DFT results

1. MnAu8 [I4/mmm]: r2SCAN meta-GGA electric field gradient V_zz at Mn -0.51 ×10²¹ V/m², asymmetry parameter of the electric field gradient at Mn 0.43, magnitude of C_Q(Mn) 4.04 MHz, highest NQR transition frequency for Mn 1.17 MHz
2. Ca2VO4 [P21/c]: r2SCAN+U modulus of elasticity in shear 37.5 GPa, E-modulus 99.8 GPa, Poisson's ratio ν 0.33, D_calc 3.51 g/cm³, B 93.7 GPa, A^U 1.4
3. WMn₃B₄ [Pm]: r2SCAN meta-GGA elastic constant C46 -14.8 GPa
4. Zr₂Fe₂Ir₂GaAl [P4̄m2]: r2SCAN + spin-orbit coupling magnetocrystalline anisotropy K -3.42 MJ/m³, magnetic anisotropy energy (MAE) -1.3 meV per magnetic atom
5. C₁₆H₁₆NO₂Ru [P1̄]: r2SCAN+rVV10 V/N 9.3 Å^3/atom
6. ordered Sr₂.₅Ca₂.₅Mg [C2/m]: r2SCAN meta-GGA strontium 4d density of states at the Fermi energy per eV per strontium atom 1.14, calcium 3d density of states at the Fermi energy per eV per calcium atom 0.81
7. C₃₀H₃₀Dy₂N₂O₁₆ [P1̄]: r2SCAN+rVV10 (remark: 4f levels left out) energy above hull (E_hull) 147 meV/atom, D_calc 2.13 g/cm³
8. Zr₄ReZn₃ [P4/mmm]: r2SCAN meta-GGA (ρλ)_max (worst transport axis) 56.5 ×10⁻¹⁶ Ω m²
9. LaRhGeSi₂ [I4mm]: r2SCAN meta-GGA plasma frequency 3.83 eV, root mean square (RMS) electron velocity on the Fermi surface 5.63 ×10⁵ m/s, ρλ 19.8 ×10⁻¹⁶ Ω m², smallest intraband plasma frequency 3.68 eV, maximum Drude plasma frequency 3.91 eV, ρλ product along the best axis 19.6 ×10⁻¹⁶ Ω m²
10. ScRh4 [I4/m]: r2SCAN meta-GGA Im ε_inter at ħω = 3 eV 17, Im ε_inter at ħω = 5 eV 8.5
11. NaAgS₅ [P2/c]: r2SCAN + spin-orbit coupling spin splitting ΔE_VB 0.00 meV, VB spin-splitting coefficient α 0.00 eV Å, conduction-band spin splitting 0.00 meV, k-linear conduction-band spin-splitting coefficient 0.00 eV Å
12. EuCuScS₃ [P2₁/m]: r2SCAN meta-GGA V/N 20.2 Å^3/atom
13. C₁₂H₁₅Cl₃NO₅P [P2₁]: r2SCAN+rVV10 hole effective mass along the b axis 12 m0
14. CaCuTeF [P4/nmm]: r2SCAN meta-GGA m_h (∥ ab) 0.48 m0
15. C₁₀H₁₆O₂ [Cc]: r2SCAN+rVV10 modulus of elasticity in shear 8.9 GPa, E-modulus 22.2 GPa, Poisson's ratio ν 0.24, D_calc 1.33 g/cm³, B 14.2 GPa, A^U 0.63
16. SrLaPdAg [Amm2]: r2SCAN meta-GGA (ρλ)_max (worst transport axis) 19.3 ×10⁻¹⁶ Ω m²
17. ScTi₂Mo [P4/mmm]: r2SCAN meta-GGA mean Sc spin magnetic moment including the spin polarization it induces 0.75 μ_B, mean Ti spin magnetic moment including the spin polarization it induces 0.50 μ_B, mean Mo spin magnetic moment including the spin polarization it induces 0.28 μ_B
18. ZnIn2SnAs4 [I-42m]: r2SCAN+rVV10 ΔE_f -0.30 eV atom⁻¹
19. Sr8RhAg2 [C2/m]: r2SCAN+rVV10 site-resolved magnetic moment (Rh) 0.04 μ_B
20. La₃ScSb₂ [Immm]: r2SCAN+rVV10 electric field gradient V_zz at Sc -1.22 ×10²¹ V/m², asymmetry parameter of the electric field gradient at Sc 0.05, magnitude of C_Q(Sc) 6.48 MHz, highest NQR transition frequency for Sc 1.39 MHz, electric field gradient V_zz at Sb -3.34 ×10²¹ V/m², asymmetry parameter of the electric field gradient at Sb 0.45
21. CrFeB₂ [Amm2]: r2SCAN meta-GGA (remark: metallic, and in good metals electrons carry most of the heat) ratio of bulk modulus to shear modulus 1.38, longitudinal wave speed c_L 9.24 km s⁻¹, shear-wave speed c_s 5.62 km s⁻¹, average acoustic velocity 6.21 km s⁻¹, Debye temp. 916 K, glass limit of κ_lat 2.8 W/(m K)
22. Ag₉InAl₂ [P4/mmm]: r2SCAN meta-GGA modulus of elasticity in shear 24.6 GPa, E-modulus 68.3 GPa, Poisson's ratio ν 0.39, D_calc 9.17 g/cm³, B 103 GPa, A^U 5.4
23. Mg₄Rh₅Sn [P4/mmm], Sn-119 Mossbauer data: r2SCAN meta-GGA δ_IS (Sn, rel. to CaSnO₃ or SnO₂) 1.21 mm/s, nuclear quadrupole splitting of Sn 0.42 mm/s, electric field gradient V_zz at Sn -5.12 ×10²¹ V/m², asymmetry parameter of the electric field gradient at Sn 0.00
24. Cu5PS4Cl2 [Amm2]: r2SCAN meta-GGA average net Bader charge per Cu atom 0.60 e, average net Bader charge per P atom 1.22 e, average net Bader charge per S atom -0.73 e, average net Bader charge per Cl atom -0.65 e
25. C₁₅H₉Br₂NO₃ [P1̄]: r2SCAN+rVV10 N 2p electron count per atom (filled states) 1.8, N 2p-band center vs. VBM (occupied states) -8.10 eV, Br 4p electron count per atom (filled states) 5.0, Br 4p-band center vs. VBM (occupied states) -2.42 eV
26. Cs₄K₃BaCl₈ [R3̄m]: r2SCAN+rVV10 average net Bader charge per Cs atom 0.77 e, average net Bader charge per K atom 0.84 e, average net Bader charge per Ba atom 1.48 e, average net Bader charge per Cl atom -0.88 e
27. YPd₈Zn₂ [C2/m]: r2SCAN meta-GGA nearest-neighbour Pd–Zn distance 2.58 Å, nearest-neighbour Y–Pd distance 2.74 Å
28. tetragonal Tl₂Ba₂CuO₆: r2SCAN meta-GGA V/N 16.0 Å^3/atom; vs lab value: Tl2Ba2CuO6 (Cmce): volume 15.87 Å³/atom (diffraction)
29. BiAuS₂ [R3̄m]: r2SCAN+rVV10 energy above hull (E_hull) 91 meV/atom, cohesive energy 3.34 eV atom⁻¹, D_calc 6.97 g/cm³, ΔH_f (incl. SOC) -0.120 eV atom⁻¹
30. Cu₂CdCl₄ [P4̄2m]: r2SCAN meta-GGA m_h (∥ ab) 2.9 m0, c-axis hole effective mass 9.6 m0
31. Ga₂VBr₂Cl₆ [P3̄]: HSE06 hybrid DFT computed E_g (direct) 4.13 eV
32. Li₃Tb₂YSe₆ [C2/m]: r2SCAN meta-GGA V/N 23.3 Å^3/atom